Simulation summary

SevenNet-l3i5 (machine-learned potential) gives rhombohedral LiSbTi₂S₆ (R3) a volume of 20.1 Å³ per atom.

PET-MAD-S 1.6 (machine-learned potential) predicts that rock-salt CsBr (Fm-3m) has a volume of 48.9 Å³ per atom.

DFT-LDA predicts that rhombohedral NbKO₃ has a volume of 12.5 Å³ per atom. Experiment gives NbKO3 (P4mm) a volume of 12.98 Å³/atom (diffraction).

SevenNet-0 (machine-learned potential) predicts that CaLaTi2O6 (Fm-3m) (at 1.5 GPa) has a volume of 12.0 Å³ per atom.

DFT-LDA predicts that tetragonal Ni₆FeMn (P4/mmm) ((001) plane strained biaxially by +1.6%) has a volume of 10.4 Å³ per atom.

r2SCAN+D3(BJ) gives MgO a volume of 9.2 Å³ per atom. As measured, it has a volume of 9.35 Å³/atom (300 K, diffraction).

r2SCAN+D3(BJ) predicts that LaB6 (Pm-3m) (at 10 GPa) has a volume of 9.6 Å³ per atom. When LaB6 (Pm-3m) at ambient pressure is measured, the volume is 10.26 Å³/atom (diffraction).

DFT-LDA predicts that D03 W₃Ta has a volume of 15.7 Å³ per atom.